DFT results

Within r2SCAN+rVV10, CrGa<sub>15</sub>Si<sub>8</sub>Te<sub>8</sub> (C2, no. 5) is found to have a density of 4.78 g/cc, an energy above the convex hull of competing phases of 107 meV per atom and a cohesion energy of 3.50 eV/atom.

the gallium aluminum nitride Ga<sub>3</sub>AlN<sub>4</sub> (Pm, no. 6) was studied in derived from a search for surface states (r2SCAN) (remark: may differ on a face or cut of like energy), where its surface band gap as a percentage of the bulk gap at the semi-local level equals 83 %.

The (001) surface plane of strontium ruthenium germanide SrRuGe (P4/nmm, no. 129) was studied in RPA, on RPBE's structures, where its CO adsorption energy E<sub>ads</sub> calculated within the random-phase approximation (RPA) equals -0.22 eV.

Within r2SCAN, the bismuth palladium tantalum oxide Bi<sub>3</sub>PdTa<sub>12</sub>O<sub>36</sub> (P1, no. 1) is found to have a heat of formation of -2.7 eV/atom.

zinc-blende beryllium polonide (F-43m, no. 216) (compare: elements) was studied in LDA, where its volume V calculated within the local density approximation (LDA) equals 23.97 Å³/atom and its E<sub>f</sub> (LDA) equals -0.022 eV/atom.

Within r2SCAN+rVV10, Li<sub>2</sub>In<sub>2</sub>SiS<sub>6</sub>(010) surface (Cc, no. 9) (atoms: as cut, against: water) is found to have an E<sub>vac</sub> − E<sub>CBM</sub> (semilocal DFT) of 3.78 eV.

Within r2SCAN, O<sub>i</sub> in gallium titanium nitride GaTi<sub>3</sub>N<sub>2</sub> (P6<sub>3</sub>/mmc, no. 194) is found to have an E<sub>b</sub> of one added O atom of 2.50 eV, a ΔV on adding one O atom of 9.4 Å3 and a Δμ<sub>tot</sub> of the cell upon incorporation of a single O atom of 0.98 μB.

Within HSE06, Sc<sub>16</sub>Ge<sub>15</sub>NbO<sub>56</sub> (R-3m, no. 166) is found to have a theoretical bandgap of 2.5 eV.

Within the study of doping limits (r2SCAN, against HSE06's band edges), Cu<sub>2</sub>GaAlSe<sub>2</sub>S<sub>2</sub> (C2, no. 5) is found to have a depth of the n-type pinning level below the bottom of the conduction band of 0.87 eV, an E<sub>F</sub> − E<sub>V</sub> at the p-type doping limit of -0.19 eV and a max(n-type doping limit below CBM, p-type doping limit above VBM) of 0.87 eV.

Within HSE06, the manganese gallium bismuth phosphide MnGa<sub>15</sub>Bi<sub>8</sub>P<sub>8</sub> (C2, no. 5) is found to have a theoretical bandgap of 0.0 eV.

Within r2SCAN, the copper gallium iridium oxide Cu<sub>8</sub>Ga<sub>7</sub>IrO<sub>16</sub> (P1, no. 1) is found to have an elastic shear modulus of 34 GPa and a tensile modulus of 91 GPa.

KPd5As3 (Cmcm) was studied in r2SCAN, where its bulk modulus K equals 92 GPa.

Ba24HfMo7O48 (P1) was studied in r2SCAN, where its density equals 6.24 g/cc, its energy above the convex hull of competing phases equals 28 meV per atom and its cohesion energy equals 5.70 eV/atom.

Within HSE06, In3AlP4 (I-42m) is found to have a theoretical bandgap of 2.0 eV. As measured, In3AlP4 (alloy, P63mc) has a band gap of 2.05 eV (nanostructure, 300 K, cathodoluminescence).

Within r2SCAN, the scandium silicide Sc<sub>2</sub>Si (Pnma, no. 62) is found to have a heat of formation of -0.7 eV/atom.

A neutral In vacancy in InSbSi2Te6 (P312) (In-rich) was studied in r2SCAN+rVV10, where its E<sub>f</sub> equals 2.7 eV.

Within r2SCAN, the rubidium copper palladium selenide RbCuPdSe<sub>5</sub> (P2<sub>1</sub>/m, no. 11) is found to have a density of 5.20 g/cc, an energy above the convex hull of competing phases of -15 meV per atom and a cohesion energy of 3.18 eV/atom.

the barium niobium oxide Ba<sub>4</sub>Nb<sub>2</sub>O<sub>9</sub> (P-62m, no. 189) was studied in derived from HSE06, and from the study of self-trapping (r2SCAN, with the carrier's self-interaction removed), with any spin-orbit correction, where its theoretical energy gap, corrected for any spin-orbit coupling, minus the depth of the self-trapped electron state below the CBM equals 3.31 eV.

Hf4BN3 (C2/m) was studied in r2SCAN, where its bulk modulus K equals 249 GPa.

Within r2SCAN, the (10-10) surface plane of scandium indium selenide Sc<sub>2</sub>InSe (P6<sub>3</sub>/mmc, no. 194) (remark: on (10−10), next to Sc) is found to have an activation barrier E<sub>a</sub> for NH<sub>3</sub>(ads) dissociation calculated with the r2SCAN functional of 0.98 eV and a transition-state energy E<sub>TS</sub> for dissociative adsorption of NH<sub>3</sub> (r²SCAN) of -0.076 eV.

the magnesium cadmium sulfide Mg<sub>5</sub>CdS<sub>6</sub> (C2/m, no. 12) was studied in evGW0 from r2SCAN, where its evGW0 direct band gap equals 3.91 eV.

Within r2SCAN+U, the calcium manganese fluoride CaMnF<sub>5</sub> (C2/c, no. 15) is found to have an elastic shear modulus of 26 GPa and a tensile modulus of 69 GPa.

Within r2SCAN, the (01-1) surface of Mg15ZnGa8P8N32 (P1) is found to have a specific surface energy of 1.5 J/m².

Within r2SCAN, Han purple (BaCuSi<sub>2</sub>O<sub>6</sub>) (I4/mmm, no. 139) is found to have a largest local moment of 0.67 μB, a μ_0M_s of 0.00 T and a min(E<sub>non</sub>-FM) − E<sub>FM</sub> of -7 meV per magnetic atom.

LaBiS3 (Pnma) was studied in r2SCAN+rVV10, where its net magnetization equals 0.0 Bohr magnetons per atom.

Within HSE06, alpha-bismuth trioxide (P2<sub>1</sub>/c, no. 14) is found to have a theoretical direct band gap of 3.51 eV and a theoretical band gap with SOC of 2.98 eV. When it is measured, the band gap is 2.8 eV (α, monoclinic). When Bi2O3 (β, tetragonal, P-421c) is measured, the band gap is 2.58 eV.

intermetallic Nb<sub>2</sub>PtAl<sub>3</sub> (P6<sub>3</sub>/mmc, no. 194) was studied in r2SCAN+rVV10, where its heat of formation equals -0.8 eV/atom.

Within r2SCAN, Nd5Te7 (C2/m) (remark: 4f moments left out) is found to have a net magnetization of 0.0 Bohr magnetons per atom.

the zirconium zinc germanide ZrZnGe<sub>2</sub> (P4/nmm, no. 129) was studied in r2SCAN, where its elastic shear modulus equals 72 GPa and its tensile modulus equals 177 GPa.

the niobium nickel boride Nb<sub>4</sub>NiB (P4/mcc, no. 124) was studied in r2SCAN, where its density equals 8.34 g/cc, its energy above the convex hull of competing phases equals 55 meV per atom, its cohesion energy equals 6.40 eV/atom and its total DOS at the Fermi energy equals 0.53 per eV per atom.

the bismuth scandium telluride BiSc<sub>3</sub>Te<sub>2</sub> (Cmcm, no. 63) was studied in PBEsol, where its bulk modulus K equals 68 GPa.

Within r2SCAN, MnPt4Cu3 (R-3m) is found to have a net magnetization of 0.0 Bohr magnetons per atom.